First-principles data

1. La4O3 (I4/mmm), -1% biaxial strain in the (001) plane: PBEsol calculated band gap 0.00 eV
2. ordered In0.5Al0.5As (P3m1, no. 156): DSH calculated band gap 1.43 eV
3. InGa2 (I4/mmm), +3% biaxial strain in the (001) plane, other dimensions held: HSE12s calculated band gap 0.00 eV
4. AlSe, 2D slab, -1% biaxial strain in its plane: PBEsol calculated band gap 1.98 eV
5. CdSnO3 (R32), R3 order with 75% unlike pairs: HISS calculated band gap 3.14 eV; vs lab value: CdSnO3 (Pnma): band gap = 3.0 eV (powder)
6. Sr4GeSeBr2 (P2/m, no. 10): optB88-vdW calculated band gap 0.00 eV
7. ordered Ga0.2Al0.8N (I4/m, no. 87), -3% uniaxial strain along [100]: mBJ calculated band gap 4.69 eV
8. SiF4 (C2/c, no. 15): HSE06+D3(BJ) calculated band gap 10.33 eV